According to RPA@r2SCAN, ordered TiSi₀.₅Ge₁.₅ [C2] has a formation energy of -0.39 eV per atom. According to r2SCAN meta-GGA, cubic LaFeO₃ [Pm3̄m] has a volume of 11.7 Å³ per atom. Experimentally, LaFeO3 (Pnma) has a volume of 12.14 Å³/atom (275 K, diffraction). According to HSE06 hybrid DFT, K₂AuCuTe₂ [C2/m] has a density of 4.433 g/cm³, a mean distance to the nearest neighbour of 2.870 Å, a lattice constant a of 16.01 Å, a lattice constant b of 5.178 Å, a lattice constant c of 5.368 Å and a β of the conventional cell of 89.99 °. According to r2SCAN meta-GGA, Pb₂Cd₂SSe₃ [Cm] (external pressure of 1.5 GPa) (remark: doubtful) has an electron effective mass of 0.21 electron masses. According to GLLB-SC, low cristobalite (SiO₂) has an electron effective mass of 0.58 electron masses. When SiO2 (amorphous) is measured, the electron mass is 0.5 m_e (film, tunnelling effective mass, thermally grown thin oxide, Fowler-Nordheim tunnelling). According to r2SCAN meta-GGA, Mg₂Pb₃S₃Se₂ [Imm2] ((001) biaxial strain, ε = +1%) has an electron effective mass of 0.29 electron masses. According to DFT-LDA, Li₄FeP₂ [Immm] has a formation energy of -0.22 eV per atom. At the HSE06+BSE level, Sr₃In₃Ge₂TaO₁₄ [P321] shows a refractive index at 589 nm with excitons of 1.991. According to MACE-MPA-0 (machine-learned potential), Fe₂PtNiN [P4/mmm] has a bulk modulus of 161 GPa. According to PET-OMat-S (machine-learned potential), BaSrZnLaTe₄ [P2/m] has a shear modulus (Hill average) of 13.78 GPa, a Young's modulus (Hill average) of 35.80 GPa, a Poisson's ratio (Hill average) of 0.299, a longitudinal speed of sound in a polycrystal of 2.981 km/s, a transverse speed of sound in a polycrystal of 1.595 km/s and an elastic Debye temperature of 160.6 K. According to PBEsol+SOC, Ce3Te4 [I-43d] has a largest spin moment on one atom of 1.025 μB and a largest orbital moment on one atom, in size of 1.049 μB. When Ce3Te4 (I-43d) is measured, the ordered moment is 0.66 μB (for Ce, at 1.5 K, by neutron diffraction, on a powder). At the GAM level, Cs₂CuAsCl₆ [Fm3̄m] shows a calculated smallest direct gap of 1.662 eV. At the PBEsol+DMFT level, Mo2WGe2 [P4/mbm] shows a largest lasting moment of a d shell in the paramagnet of 0.125 μB, a largest instantaneous moment of a d shell of 1.752 μB and a mass enhancement of the quasiparticles of 1.092. According to DFT-LDA, Cs₂TaOBr₅ [I4mm] (external pressure of 4.5 GPa) has a calculated smallest direct gap of 1.531 eV. At the rev-vdW-DF2 level, InPTe [C2/m] shows a formation energy of -0.03 eV per atom. According to M06-SX, Sc2H2FBr3 [P3m1] has a calculated band gap of 4.44 eV. At the GGA-PBEsol level, ZrTi2S [Cmcm] shows a density of states within about 0.2 eV of the Fermi level of 0.686 states/eV per atom, a shear modulus (Hill average) of 85.37 GPa, a Young's modulus (Hill average) of 215.5 GPa, a Poisson's ratio (Hill average) of 0.262, a longitudinal speed of sound in a polycrystal of 6.792 km/s and a transverse speed of sound in a polycrystal of 3.858 km/s. At the GGA-PBEsol level, GaInPAs [Ima2] shows a volume of 24.0 Å³ per atom. According to PET-OMAD-S (machine-learned potential), Cu₃AgPd₅ [I4̄m2] has a shear modulus (Hill average) of 16.71 GPa, a Young's modulus (Hill average) of 48.15 GPa, an elastic constant C11 of 156.0 GPa, an elastic constant C12 of 126.7 GPa, an elastic constant C13 of 125.3 GPa and an elastic constant C33 of 159.6 GPa. According to HSE06 hybrid DFT, Ni₂GeO₄ [Fd3̄m] (external pressure of 7.5 GPa) has a lattice constant a of 8.136 Å, a density of 6.264 g/cm³, a mean distance to the nearest neighbour of 1.839 Å, a shortest distance from Ni to its first shell of neighbours of 2.035 Å, a longest distance from Ni to its first shell of neighbours of 2.035 Å and a change in volume of -3.314 %. Measurements on Ni2GeO4 (Fd-3m) at ambient pressure find a = 8.218 Å (powder XRD). According to r2SCAN meta-GGA, Sn5S2SeTe2 [C2/m] has a lattice constant a of 14.26 Å, a lattice constant b of 4.298 Å, a lattice constant c of 10.49 Å, a density of 5.870 g/cm³, a mean distance to the nearest neighbour of 2.953 Å and a β of the conventional cell of 119.2 °. According to MACE-MPA-0 (machine-learned potential), UAsTe [P4/nmm] ((001) biaxial strain, ε = +1.5%) has a lowest optical phonon at the zone centre (negative if imaginary) of 54.50 cm⁻¹. According to GGA-PBEsol, Ni₂OCl₂ [I4₁/amd] has a density of 4.242 g/cm³, a mean distance to the nearest neighbour of 1.985 Å, a lattice constant a of 5.890 Å, a lattice constant c of 9.220 Å and a mean distance from the Ni site to its 2 nearest neighbours of 1.870 Å. At the rev-vdW-DF2 level, PdO₂F₂ [P1̄] shows a hole mass (harmonic mean over directions) of 3.575 m_e. According to HSE06 hybrid DFT, Y2Se3 [P-3m1] has an onset of strong absorption (10 per μm) of 2.754 eV, a reflectance at 589 nm of 27.97 %, a refractive index at 589 nm of 3.245, an extinction coefficient at 589 nm of 0.000, a refractive index at 193 nm of 2.058 and an extinction coefficient at 193 nm of 2.212. According to DFT-LDA, V₄Cd₅O₁₂ [C2/c] has a magnetic moment of 0.28 μB per atom. According to MACE-MPA-0 (machine-learned potential), Cu3Au-type PtNi₃ (+2% (111) biaxial strain, out-of-plane dimension fixed) has an energy relative to the unstrained cell of 14.11 meV/atom and a mean in-plane stress, positive in tension of 8.750 GPa. At the r2SCAN meta-GGA level, Ta8N [P42/mnm] shows a bulk modulus of 226 GPa. At the r2SCAN meta-GGA level, Na₂CO₃ [P2₁/m] shows a formation energy of -1.87 eV per atom. As measured, Na2CO3 (C2/m) has a formation enthalpy of -1131 kJ/mol (298 K). According to HSE06+D3(BJ), C₂₄H₁₂B₂N₄S₄ [P1̄] (external pressure of 1.5 GPa) has a lowest optical phonon at the zone centre (negative if imaginary) of 41.73 cm⁻¹. According to DFT-LDA, inverse Heusler Fe₂CoSi [F4̄3m] (+3% (001) biaxial strain, out-of-plane dimension fixed) has a magnetic moment of 1.20 μB per atom. Experimentally, unstrained Fe2CoSi (F-43m) has a saturation moment per atom of 1.22 μB (polycrystal, 5 K, SQUID magnetometry at 5 T). According to PET-OMat-S (machine-learned potential), HfMnRhRu [P4̄2m] has an elastic constant C44 of 89.72 GPa, a Poisson's ratio (Hill average) of 0.306, a longitudinal speed of sound in a polycrystal of 4.953 km/s, a transverse speed of sound in a polycrystal of 2.621 km/s and an elastic Debye temperature of 349.6 K.